Computed values

When Ca₃V₂O₈ in C2/m, no. 12 is calculated with r2SCAN, the theoretical band gap is 3.9 eV. In the lab, Ca3V2O8 (R3c) shows an optical gap of 3.5 eV (fundamental absorption boundary, optical absorption). When ZnAlAsSe in R3m, no. 160 is calculated with HSE06+D3, the theoretical band gap is 2.6 eV. When LiCuHfSe₃ in Pnma, no. 62 is calculated with HSE06, the theoretical band gap is 1.1 eV. When Zr24W7N48Te in Cm is calculated with r2SCAN, the theoretical band gap is 2.0 eV. We ran r2SCAN on olivine-type LiNiAsO₄ and found that its theoretical band gap is 2.9 eV. We ran r2SCAN on Ca₂PI in R-3m, no. 166 and found that its theoretical band gap is 2.0 eV. When BaV₄O₈ in C2/m, no. 12 is calculated with HSE06, the theoretical band gap is 1.9 eV. When Sc₂Au₂Tl in P4/mbm, no. 127 is calculated with r2SCAN+rVV10, the theoretical band gap is 0.0 eV. When NaGaO₂ in R-3m, no. 166 is calculated with HSE06, the theoretical band gap is 5.1 eV. We ran r2SCAN0 on Zr₁₅GeO₃₂ in P1, no. 1 and found that its theoretical band gap is 6.3 eV. We ran HSE06 on enargite-type Cu₃PS₄ and found that its theoretical band gap is 2.5 eV. When Ag₈GeAs₇Se₁₆ in P-1, no. 2 is calculated with r2SCANh, the theoretical band gap is 0.0 eV. We ran HSE06 on SrAl₂Sb₂O₇ in R32, no. 155 and found that its theoretical band gap is 4.3 eV. We ran DD-r2SCANH with spin-orbit coupling on sulvanite Cu₃NbTe₄ and found that its theoretical band gap is 1.5 eV. We ran r2SCAN on NbB in Fm-3m, no. 225 (non-spin-polarized) and found that its theoretical band gap is 0.0 eV. Measurements on NbB (B_f, Cmcm) find a band gap of 0 eV (a metal, no gap). When Ca₂Ga₂GeO₇ in P-42₁m, no. 113 is calculated with r2SCAN, the theoretical band gap is 3.8 eV. When Sr₂BeN₂ in C2/m, no. 12 is calculated with HSE06, the theoretical band gap is 1.4 eV. When Cu₂CdSiSe₂S₂ in C2, no. 5 is calculated with HSE06, the theoretical band gap is 1.9 eV. We ran DD-RSH-CAM on Ho3ONSe2 in C2/m (remark: 4f levels left out) and found that its theoretical band gap is 3.3 eV. We ran r2SCAN on YTiSbO₆ in P-31c, no. 163 and found that its theoretical band gap is 3.5 eV. When Ni₃Sb in Pmmn, no. 59 is calculated with r2SCAN, the theoretical band gap is 0.0 eV. When FeSc₇W₁₂O₄₈ in P1, no. 1 is calculated with HSE06, the theoretical band gap is 4.4 eV. When PbPtBr₆ in C2/c, no. 15 is calculated with r2SCAN+rVV10, the theoretical band gap is 1.8 eV. We ran HSE06 on Ce₃Zr₅O₁₆ in C222, no. 21 and found that its theoretical band gap is 3.5 eV. When Al₂BiAs in I-42d, no. 122 is calculated with HSE06, the theoretical band gap is 1.4 eV. When Mn13Fe3 in P4/mmm is calculated with r2SCAN, the theoretical band gap is 0.0 eV. When MgGeO₃ ilmenite is calculated with r2SCAN, the theoretical band gap is 4.8 eV. Experiment gives MgGeO3 (Pbca) an optical gap of 5.68 eV (polycrystal, 295 K, diffuse reflectance). We ran r2SCAN on KMo₃Te₃ in P6₃/m, no. 176 and found that its theoretical band gap is 0.0 eV. We ran DD-r2SCANH on moganite (SiO₂) in C2/c, no. 15 and found that its theoretical band gap is 10.5 eV. In experiments on SiO2 (amorphous, fused silica), the band gap is 9.0 eV (298 K). We ran G0W0 with spin-orbit coupling on AgZn₂InTe₄ in I-4, no. 82 and found that its theoretical band gap is 1.2 eV. We ran r2SCAN on B13C2 in R-3m and found that its theoretical band gap is 0.0 eV. We ran HSE06 on Ba₂CdAs₂ in Cmc2₁, no. 36 and found that its theoretical band gap is 1.1 eV.